{"compound": "tetragonal TaSiP", "space_group": "No. 129", "method": "PBEsol", "remark": "without LO-TO splitting", "highest optical phonon frequency at Γ [cm^-1]": 474}
{"compound": "RhBr3", "space_group": "C2/m", "system": "at 2 GPa", "method": "PET-MAD-S 1.6+D3(BJ) (machine-learned potential)", "remark": "without LO-TO splitting", "highest optical phonon frequency at Γ [cm^-1]": 254}
{"compound": "tetragonal MoTa2NbC4", "space_group": "No. 123", "method": "PBEsol", "remark": "without LO-TO splitting", "highest optical phonon frequency at Γ [cm^-1]": 686}
{"compound": "trigonal TaMo3S4Se2Te2", "space_group": "No. 156", "method": "r2SCAN+D3(BJ)", "remark": "without LO-TO splitting", "highest optical phonon frequency at Γ [cm^-1]": 444}
{"compound": "tetragonal Ta2Cr", "space_group": "No. 129", "method": "r2SCAN", "remark": "without LO-TO splitting", "highest optical phonon frequency at Γ [cm^-1]": 302}
{"compound": "cubic LiAgSe", "space_group": "No. 216", "system": "in the unit cell of LiAgTe", "method": "r2SCAN", "remark": "without LO-TO splitting", "highest optical phonon frequency at Γ [cm^-1]": 155}
{"compound": "monoclinic Ba2CdO3", "space_group": "No. 15", "method": "PBEsol", "remark": "without LO-TO splitting", "highest optical phonon frequency at Γ [cm^-1]": 554}
{"compound": "monoclinic Zr2NiGe", "space_group": "No. 11", "method": "PBEsol", "remark": "without LO-TO splitting", "highest optical phonon frequency at Γ [cm^-1]": 250}
{"compound": "rhombohedral Sn5C3", "space_group": "No. 160", "method": "PBEsol", "remark": "without LO-TO splitting", "highest optical phonon frequency at Γ [cm^-1]": 1056}
{"compound": "monoclinic scandium phosphate (ScPO4)", "space_group": "No. 13", "method": "SevenNet-l3i5+D3(BJ) (machine-learned potential)", "remark": "without LO-TO splitting", "highest optical phonon frequency at Γ [cm^-1]": 890}
{"compound": "tetragonal Ti3Pt2Si", "space_group": "No. 123", "method": "HSE06", "remark": "without LO-TO splitting", "highest optical phonon frequency at Γ [cm^-1]": 365}
{"compound": "monoclinic Cs2LiAgThO4", "space_group": "No. 8", "system": "in the unit cell of Rb2LiAgThO4", "method": "HSE06", "remark": "without LO-TO splitting", "highest optical phonon frequency at Γ [cm^-1]": 624}
{"compound": "Ta3AlC2 MAX phase", "system": "under uniaxial strain of +1% in the [1-100] direction", "method": "PET-OMAD-S (machine-learned potential)", "remark": "without LO-TO splitting", "highest optical phonon frequency at Γ [cm^-1]": 654}
{"compound": "tetragonal TiAu4", "space_group": "No. 87", "system": "+2.4% biaxial strain in (110), no Poisson relaxation", "method": "EAM (force field)", "remark": "without LO-TO splitting", "highest optical phonon frequency at Γ [cm^-1]": 169}
{"compound": "trigonal Sr3SSe2", "space_group": "No. 164", "method": "PET-OMAD-S (machine-learned potential)", "remark": "without LO-TO splitting", "highest optical phonon frequency at Γ [cm^-1]": 232}
{"compound": "cubic ZrFeRhGa", "space_group": "No. 216", "system": "-0.75% biaxial strain parallel to (001)", "method": "HSEsol", "remark": "without LO-TO splitting", "highest optical phonon frequency at Γ [cm^-1]": 263}
{"compound": "orthorhombic CoGaS", "space_group": "No. 31", "system": "in the unit cell of IrGaS", "method": "HSE06", "remark": "without LO-TO splitting", "highest optical phonon frequency at Γ [cm^-1]": 397}
{"compound": "rhombohedral AuInS2", "space_group": "No. 166", "method": "PBEsol", "remark": "without LO-TO splitting", "highest optical phonon frequency at Γ [cm^-1]": 421}
{"compound": "tetragonal tungsten digermanide (WGe2)", "space_group": "No. 139", "system": "-1% biaxial strain parallel to (001)", "method": "SevenNet-l3i5 (machine-learned potential)", "remark": "without LO-TO splitting", "highest optical phonon frequency at Γ [cm^-1]": 266}
{"compound": "rhombohedral KAcSeTe", "space_group": "No. 160", "method": "r2SCAN", "remark": "without LO-TO splitting", "highest optical phonon frequency at Γ [cm^-1]": 138}
{"compound": "monoclinic ordered Sn0.2Si0.8", "space_group": "No. 12", "method": "PBEsol", "remark": "without LO-TO splitting", "highest optical phonon frequency at Γ [cm^-1]": 488}
{"compound": "tetragonal KAlSiO4", "space_group": "No. 82", "method": "PET-MAD-S 1.6 (machine-learned potential)", "remark": "without LO-TO splitting", "highest optical phonon frequency at Γ [cm^-1]": 1003}
{"compound": "trigonal Zr4V2C3", "space_group": "No. 157", "method": "SevenNet-l3i5 (machine-learned potential)", "remark": "without LO-TO splitting", "highest optical phonon frequency at Γ [cm^-1]": 639}
{"compound": "rhombohedral Hg6ZnS2Se5", "space_group": "No. 160", "system": "[0001]–[1-100] shear strain: +1.12%", "method": "PET-MAD-S 1.6 (machine-learned potential)", "remark": "without LO-TO splitting", "highest optical phonon frequency at Γ [cm^-1]": 253}
{"compound": "hexagonal ScHf3Ta2", "space_group": "No. 189", "method": "MACE-MPA-0 (machine-learned potential)", "remark": "without LO-TO splitting", "highest optical phonon frequency at Γ [cm^-1]": 142}
{"compound": "rhombohedral strontium hexafluoroplumbate (SrPbF6)", "space_group": "No. 148", "system": "in the unit cell of SrSnF6", "method": "r2SCAN", "remark": "without LO-TO splitting", "highest optical phonon frequency at Γ [cm^-1]": 554}
{"compound": "rhombohedral BeCdZn2S4", "space_group": "No. 160", "method": "r2SCAN", "remark": "without LO-TO splitting", "highest optical phonon frequency at Γ [cm^-1]": 602}
{"compound": "tetragonal K2N3I", "space_group": "No. 127", "method": "r2SCAN", "remark": "without LO-TO splitting", "highest optical phonon frequency at Γ [cm^-1]": 2195}
{"compound": "monoclinic Ag2CdSiSSe3", "space_group": "No. 8", "system": "+2% biaxial strain parallel to (001)", "method": "r2SCAN", "remark": "without LO-TO splitting", "highest optical phonon frequency at Γ [cm^-1]": 464}
{"compound": "L12 TiNi3", "method": "PBEsol", "remark": "without LO-TO splitting", "highest optical phonon frequency at Γ [cm^-1]": 279}
{"compound": "rhombohedral ScSbNi2O6", "space_group": "No. 146", "system": "-1% biaxial strain parallel to (11-20)", "experiment": "unstrained ScSbNi2O6 (R3): highest zone-centre phonon = 723 cm⁻¹ (polycrystal, unpolarised Raman)", "method": "r2SCAN", "remark": "not the ground state; without LO-TO splitting", "highest optical phonon frequency at Γ [cm^-1]": 713}
{"compound": "triclinic AlInGa2S4Se2", "space_group": "No. 1", "system": "under uniaxial strain of +2.4% in the [010] direction", "method": "PBEsol", "remark": "without LO-TO splitting", "highest optical phonon frequency at Γ [cm^-1]": 424}